First-principles data

[PET-MAD-S 1.6 (machine-learned potential)] potassium beryllium arsenide KBe4As3 in P4/mmm, no. 123: shear modulus (Hill average) = 34.48 GPa, Young's modulus (Hill average) = 83.30 GPa, elastic constant C11 = 144.3 GPa, elastic constant C12 = 3.61 GPa, elastic constant C13 = 19.06 GPa, elastic constant C33 = 71.09 GPa
[RPA@r2SCAN] B3P2Sb in P-4m2, no. 115: formation energy = -0.1 eV per atom
[r²SCAN] magnesium indium nitride Mg2InN in R-3m, no. 166: formation energy = -0.6 eV per atom
[PBEsol] Mg3BN3 in P63/mmc, +0.8% biaxial strain in the (10-10) plane: lowest optical phonon at the zone centre (negative if imaginary) = 50.84 cm⁻¹
[r²SCAN] HfTi3 intermetallic in Cmcm, no. 63: density of states within about 0.2 eV of the Fermi level = 0.929 states/eV per atom
[PBEsol] ScAgAu in I4mm: volume = 18 Å³ per atom
[LDA] Ca3PdAg2 intermetallic in P4/mmm, no. 123 (remark: doubtful): density of states within about 0.2 eV of the Fermi level = 0.512 states/eV per atom
[r²SCAN] AsCa4ClSe2 in I4/mmm, no. 139, in the Ca4AsS2Cl lattice: mean distance to the nearest neighbour = 2.860 Å, mean distance from the Se site to its 6 nearest neighbours = 2.904 Å
[r²SCAN] As2Ga3N in P3m1, no. 156: density of states within about 0.2 eV of the Fermi level = 0.082 states/eV per atom
[LAK] GaAl3As2Sb2 in P3m1: calculated band gap = 0.4 eV
[GW (G0W0@r2SCAN)] Cd2SnO4 in Pbam: calculated smallest direct gap = 1.756 eV
[MACE-MPA-0 (machine-learned potential)] chromium molybdenum silicide Cr5MoSi2 in P-4m2, no. 115: bulk modulus = 256 GPa
[PBEsol] barium iridium rhodium boride BaIrRhB2 in F222, no. 22 (remark: doubtful: it relaxed to a cell whose proportions differ from the given one's by over 8%): density of states within about 0.4 eV of the Fermi level = 0.269 states/eV per atom
[MACE-MPA-0 (machine-learned potential)] lanthanum cadmium silicide La2CdSi in Pmmm, no. 47 (remark: doubtful: it relaxed to a cell whose proportions differ from the given one's by over 8%): volume = 28 Å³ per atom
[rVV10] HgTe in F-43m, +2.4% biaxial strain in the (001) plane, other dimensions held: calculated band gap = 0.0 eV; vs measured: unstrained HgTe (F-43m): band gap 0.0 eV (300 K)
[N12] magnesium cadmium oxide MgCd2O3 in P-3m1, no. 164, (0001) plane strained biaxially by +1.5%, remaining dimensions unchanged: calculated band gap = 0.8 eV
[PBEsol] Hg4SSe3 in Cm, no. 8: volume = 28 Å³ per atom
[MACE-MPA-0 (machine-learned potential)] MoPd3Zn2 intermetallic in P4/mmm, no. 123: volume = 15 Å³ per atom
[optB88-vdW] PtS2SnTe2 in P2/m, no. 10, -1.2% strain applied along the [100] axis (remark: without LO-TO splitting): highest zone-center phonon = 288 cm⁻¹
[PBEsol] MgS (magnesium sulfide) in P42/mnm, no. 136, ε_biax = +2% in the (110) plane: volume = 24 Å³ per atom; vs measured: unstrained MgS (Fm-3m): volume 17.61 Å³/atom (diffraction)
[PBEsol] SrY2F8 in C2/m, -0.5% uniaxial strain along [001]: volume = 13 Å³ per atom
[PBEsol] KNa2Au3SbP in R3m: lowest optical phonon at the zone centre (negative if imaginary) = 43.06 cm⁻¹
[r²SCAN] BaBiMg2Sb in P3m1, no. 156: formation energy = -0.9 eV per atom
[LAK] TaRuNiCu intermetallic in Pmmm, no. 47, ε_biax = -1.6% in the (001) plane: density of states within about 0.2 eV of the Fermi level = 0.187 states/eV per atom, mean Fermi velocity = 4.228 10⁵ m/s
[r²SCAN] tin silicide SnSi2 in I41/amd, no. 141, ε_biax = -0.8% in the (110) plane: energy relative to the unstrained cell = 1.329 meV/atom, mean in-plane stress, positive in tension = -1.091 GPa
[r²SCAN] BaHfSe3 in P-1: lowest optical phonon at the zone centre (negative if imaginary) = 24.35 cm⁻¹
[HSE06] molybdenum tin sulfide Mo2SnS6 in P-3m1, no. 164, in the Hf2SnS6 lattice: calculated band gap = 0.0 eV
[PBEsol] Rb2InBiIBr5 in P1 (remark: doubtful): static dielectric constant = 17
[PBEsol] cesium nickel bromide Cs2NiBr5 in I4mm, no. 107: magnetic moment = 0.1 μB per atom
[WC] TaSi2 (tantalum disilicide) in Fddd, no. 70: density of states within about 0.2 eV of the Fermi level = 0.271 states/eV per atom
[AM05+U+SOC] CaFeS2O8 in C2/m (remark: doubtful): electron effective mass = 8.64 electron masses
[CAM-B3LYP] H2SSeSr in P3m1, no. 156 (remark: doubtful: it includes the strain energy of another functional's geometry): energy of mixing from SrH2S2 and SrH2Se2 in the P-3m1 structure = 2.306 meV/atom